Simulation summary

We ran r²SCAN on cubic WSc3N (Pm-3m, No. 221) and found that its crystal density is 6.56 g/cm^3, its decomposition energy ΔEd (compound minus competing phases) is 399 meV per atom, its cohesive energy per atom is 5.45 eV per atom and its density of states at the Fermi level is 1.05 per eV per atom. When K3Mo2O7 (I4/mmm) is calculated with r²SCAN+rVV10, the E_form is -2.24 eV per atom. We ran r²SCAN on SiTe2O8 (P-1) and found that its Debye average elastic wave velocity (vm) is 4.62 km s⁻¹, its fastest elastic wave speed in any crystal direction is 8.12 km s⁻¹, its min. single-crystal sound speed (all directions) is 3.41 km s⁻¹, its acoustic impedance Z (polycrystal) is 33.4 MRayl and its κ_min (Cahill, 300 K) is 1.28 W m⁻¹ K⁻¹. We ran r²SCAN on orthorhombic NiDySi (Pnma, No. 62) and found that its atomic volume is 16.8 A^3/atom. When rhombohedral Ti2AlLiO6 (R3, No. 146) is calculated with HSE, the theoretical bandgap energy is 5.08 eV. When hexagonal Sn3Cu10 (P6_3/m, No. 176) is calculated with a learned potential, at 300 K with vibrations, on a structure that the potential relaxed and DFT didn't, the volume at 300 K from a machine-learned potential including vibrational effects is 14.10 A^3/atom. Experimentally, Sn3Cu10 (P63/m) has a volume of 14.02 Å³/atom (diffraction). We ran r²SCAN+U on orthorhombic PdMnO4 (Fdd2, No. 43) and found that its bulk elastic modulus is 220 GPa. When SnMoO4 (P21/c) is calculated with r²SCAN, the bandwidth of hyperbolic dispersion is 0.25 eV, the CIELAB chroma is 11, the lightness index L* is 41, the a* value is 2, the b* color value (+ yellow, − blue) is -10 and the lowest principal plasma energy is 0.07 eV.